Calculated properties

niobium [Im-3m] by PBEsol → mean atomic volume 18 Å^3/atom; vs experiment: volume = 18.07 Å³/atom (diffraction)
SrPbTi2O6 [I4mm], -2.25% strain applied along the [001] axis by HSE03 → calculated band gap Eg 2.9 eV; vs experiment: Pb0.5Sr0.5TiO3 (alloy): optical gap = 3.55 eV (film)
Na5Cl3Br2 [Immm] by PBEsol → mean atomic volume 24 Å^3/atom
Pt3NiSi4 [Pm], +3% biaxial strain in the (001) plane, other dimensions held by PBE → calculated band gap Eg 0.0 eV
Ti4Mo2AlSn [R-3m] by SevenNet-l3i5 (machine-learned potential) → E_f -0.3 eV atom⁻¹
FePt2Ni [P4/mmm], +2.4% strain applied along the [001] axis by PBE → magnetic moment 1.1 μB per atom
Ga5AlP6 [P3m1], -1% strain applied along the [1-100] axis by PBE → average strain perpendicular to the loading direction 0.213 %
Ni2NCl [P-4m2] by PBEsol → average vF 1.454 10⁵ m/s
GeSi2N4 [I-42d] by GFN1-xTB (tight binding) → mean atomic volume 11 Å^3/atom
In6PAs4Sb [R3] by MACE-MPA-0 (machine-learned potential) → c44 19.37 GPa
ilmenite-type magnesium metasilicate, +2% strain applied along the [0001] axis by r2SCAN+rVV10 (remark: without LO-TO splitting) → highest Γ-point phonon frequency 787 cm-1; vs experiment: unstrained MgSiO3 (R-3): highest zone-centre phonon = 802 cm⁻¹ (powder, 293 K, Raman spectroscopy)
PbSiGe2 [F-43m] by PET-OMAD-S (machine-learned potential) → E_f 0.2 eV atom⁻¹
Sn2SSe [Imma] by PET-OMat-S (machine-learned potential) → ΔE relative to the R-3m configuration 4.844 meV/atom
Sr2HfSnO6 [I4/m] by MACE-MPA-0 (machine-learned potential) (remark: without LO-TO splitting) → highest Γ-point phonon frequency 744 cm-1
Ag2ClI [P3m1] by PBEsol → softest optical mode frequency at q = 0 (negative if unstable) 17.09 cm-1
SnBiSbTe4, atomically thin sheet, uniaxially strained in-plane by +2%, normal to a shortest lattice vector by LAK (remark: doubtful) → ionization energy 5.0 eV
Sc2Mn2O7 [Fd-3m] by PBE+U → largest local spin magnetic moment μ_spin 3.140 Bohr magnetons
SnReS2Se2 [P3m1] by MS2 (remark: doubtful: it includes the strain energy of another functional's geometry) → E_f -0.2 eV atom⁻¹
GeC3O8 [C2], (001) biaxial strain, ε = +3% by LDA → calculated band gap Eg 4.2 eV
SnGe3S2Se2 [Pm] by GLLB-SC → CBM effective mass 0.25 m₀
In3Al3N4Sb2 [P3m1] by LDA → density of electronic states g(E) within roughly 0.4 eV on either side of the Fermi level 0.201 states/eV per atom
GeS2, sheet, +1.5% uniaxial strain in its plane, at right angles to a shortest lattice vector by HSE06@PBE → ionization energy 6.3 eV
SnGeO2 [P4/nmm], (001) biaxial strain, ε = +0.8% by HSE06@PBE → calculated band gap Eg 1.6 eV
Ti2AgAl [P4/mmm], lattice fixed to that of Ti2RuAl by PBE → mean nearest-neighbour (NN) spacing 2.703 angstrom, avg. NN distance at the Ag site (8 neighbors) 2.732 angstrom